[GGA-PBEsol] Ru3Ni (space group Pmmm), (110) surface, 4.3 Å film: E_vac − EF = 5.20 eV
[GGA-PBE] TiSc2SiO7 (space group Cm, #8): unit-cell parameter a = 6.459 Å, lattice parameter b = 8.757 Å, lattice parameter c = 4.999 Å, density = 3.337 g/cc, mean nearest-neighbour (NN) spacing = 1.788 Å, β (conventional cell) = 102.1 degrees
[GGA-PBEsol] IrRu5 (space group R32, #155): mean density of states in a window of roughly ±0.4 eV centred on EF = 0.812 states/eV per atom
[GGA-PBE] Pb6SeS5 (space group C2/m, #12), (010)-oriented surface, 6.4 Å thick: specific surface energy = 0.56 J/m²
[SevenNet-0 (machine-learned potential)] Al3GaPAs3 (space group Cm, #8): V/N = 22.8 Å3/atom
[PBE+D3(BJ)] Sb4SSe2Te3 (space group Cm), sheet, 1 layer: cleavage energy = 0.42 J/m²
[DFT-LDA] Pt3Ca2O8 (space group R-3m, #166), neutral O vacancy (4-fold site), calculated in a cell of 26 atoms: maximum host-atom displacement = 0.120 Å
[DFT-LDA] Mn2BaSb2 (space group I4/mmm, #139), (101)-oriented surface, 4.2 Å thick (remark: not the ground state; doubtful: it includes the strain energy of another functional's geometry): specific surface energy = 0.85 J/m²
[GGA-PBEsol] AlScO3 (space group R32, #155), In atom occupying an Al lattice site, on 1 of 8 sublattice sites: unit-cell parameter a = 5.101 Å, lattice parameter c = 13.69 Å, average distance from the dopant site to its 6 nearest neighbors = 2.153 Å, change in cell volume per atom = 2.405 %
[r²SCAN] WPb2O5 (space group C2/m, #12): unit-cell parameter a = 14.28 Å, lattice parameter b = 5.835 Å, lattice parameter c = 7.382 Å [expt.: a = 14.213, b = 5.801, c = 7.348 Å (single crystal, 297 K, single-crystal X-ray diffraction, on the paper's own axes)]
[WC] AlMn3Ni4 (space group Im-3m, #229): mean density of states in a window of roughly ±0.4 eV centred on EF = 0.798 states/eV per atom, degree of spin polarisation around EF = -32.39 %, maximum local spin moment = 3.339 μ_B
[GGA-PBE] HgCdSSe (space group R3m, #160), (11-20)-oriented surface, 8.6 Å thick: theoretical smallest direct gap = 1.011 eV
[PET-OMAD-S (machine-learned potential)] Si3GeSn2 (space group P3m1, #156), (11-20)-oriented surface, film thickness: 6.1 Å, termination: H: γ (relative to bulk and molecular H2) = 0.116 J/m²
[PET-OMat-S (machine-learned potential)] TiVCN (space group R3m, #160), (11-20)-oriented surface, 5.8 Å thick: specific surface energy = 2.56 J/m²
[GGA-PBE] Si3Ge2Sn (space group Cm): V/N = 23.8 Å3/atom
[GGA-PBEsol] double perovskite NbScBa2O6, Cl atom occupying an O lattice site, 16.7% Cl substitution: average distance from the dopant site to its 2 nearest neighbors = 2.488 Å, change in cell volume per atom = 10.73 %